DFT results

compound  symmetry  case  measured  theory  remark  result
AgCuS  Cmcm  ε_biax = +3% in the (001) plane  -  DFT-PBE  -  lowest optical phonon at the zone centre (negative if imaginary) 40.84 cm⁻¹
NaTaSO2  P4/mmm  -  -  MACE-MPA-0+D3(BJ) (machine-learned potential)  -  lowest optical phonon at the zone centre (negative if imaginary) -93.31 cm⁻¹
ordered Ge0.375Si0.625  Cm  -  -  Tersoff (force field)  -  lowest optical phonon at the zone centre (negative if imaginary) 136.1 cm⁻¹
3R-WS2  R3m  +0.8% uniaxial strain along [11-20]  unstrained WS2 (3R, R3m): electronic permittivity = 6.8 (along c, from reflectance at 0.83 um, at liquid-nitrogen temperature); unstrained WS2 (layered, uniaxial, P63/mmc): refractive index = 2.44 (at 1550 nm, along c, spectroscopic ellipsometry)  PBE+D3(BJ)  -  lowest optical phonon at the zone centre (negative if imaginary) 294.5 cm⁻¹; mean electronic relative permittivity 11.83; long-wavelength refractive index (mean over directions) 3.440
Co3Mn  Pm-3m  -  -  PET-OMat-S (machine-learned potential)  -  lowest optical phonon at the zone centre (negative if imaginary) 223.5 cm⁻¹
TlBiTe2  R-3m  -  -  DFT-PBEsol  -  lowest optical phonon at the zone centre (negative if imaginary) 49.16 cm⁻¹
CuO  P42/mmc  with the lattice vectors of AgO  -  MACE-MPA-0 (machine-learned potential)  -  lowest optical phonon at the zone centre (negative if imaginary) 108.6 cm⁻¹
SnO2  P42/nmc  with the lattice vectors of ZrO2  -  PET-OMat-S (machine-learned potential)  -  lowest optical phonon at the zone centre (negative if imaginary) -79.64 cm⁻¹
Sn2Ge3SiN8  Cm  -  -  PET-OMAD-S (machine-learned potential)  -  lowest optical phonon at the zone centre (negative if imaginary) 128.6 cm⁻¹
ordered Ge0.25Si0.75O2  C2  under 4 GPa  -  DFT-PBEsol  -  lowest optical phonon at the zone centre (negative if imaginary) 81.74 cm⁻¹
CaFCl  P4/nmm  on the lattice of SrFCl  unstrained CaFCl (rorisite, P4/nmm): refractive index = 1.668 (at 589 nm, in the basal plane)  DFT-PBE  -  lowest optical phonon at the zone centre (negative if imaginary) 32.53 cm⁻¹; mean electronic relative permittivity 2.865; long-wavelength refractive index (mean over directions) 1.693; birefringence (extraordinary less ordinary index) -0.028
MoSSe  -  nanosheet  -  PW91  -  lowest optical phonon at the zone centre (negative if imaginary) 137.4 cm⁻¹
Zr3Ti4N7  R3m  -  -  MACE-MPA-0 (machine-learned potential)  -  lowest optical phonon at the zone centre (negative if imaginary) 79.56 cm⁻¹
Al3P2As  I-4m2  -  -  GFN1-xTB (tight binding)  -  lowest optical phonon at the zone centre (negative if imaginary) 82.01 cm⁻¹
Nb7Mo  Pm-3  -  -  GFN1-xTB (tight binding)  -  lowest optical phonon at the zone centre (negative if imaginary) -70.45 cm⁻¹
PbSi5N8  R-3m  ε_biax = +4.5% in the (0001) plane  -  DFT-PBEsol  -  lowest optical phonon at the zone centre (negative if imaginary) 115.9 cm⁻¹
HfMoTiN3  Imm2  -  -  SevenNet-0 (machine-learned potential)  -  lowest optical phonon at the zone centre (negative if imaginary) -99.75 cm⁻¹
Sn2GeSe6  P-31m  ε_biax = -1.2% in the (0001) plane  -  DFT (LDA)  -  lowest optical phonon at the zone centre (negative if imaginary) 52.47 cm⁻¹
W4GaSe8  F-43m  -  -  GFN1-xTB (tight binding)  -  lowest optical phonon at the zone centre (negative if imaginary) -44.58 cm⁻¹
InCuS  Cmme  -  -  SevenNet-l3i5 (machine-learned potential)  doubtful: it relaxed to a cell whose proportions differ from the given one's by over 8%  lowest optical phonon at the zone centre (negative if imaginary) -47.80 cm⁻¹
SrAl2TiO6  P4/mmm  -  -  SevenNet-l3i5 (machine-learned potential)  -  lowest optical phonon at the zone centre (negative if imaginary) -370.2 cm⁻¹
ZrGeTe  P4/nmm  uniaxial strain ∥ [001]: +2.4%  -  PET-OMat-S+D3(BJ) (machine-learned potential)  -  lowest optical phonon at the zone centre (negative if imaginary) 96.54 cm⁻¹
CdAl2SnO6  P-6m2  -  -  SevenNet-l3i5 (machine-learned potential)  -  lowest optical phonon at the zone centre (negative if imaginary) -242.7 cm⁻¹
CuNiTi2O6  R3  -  -  PET-OMat-S (machine-learned potential)  -  lowest optical phonon at the zone centre (negative if imaginary) -149.4 cm⁻¹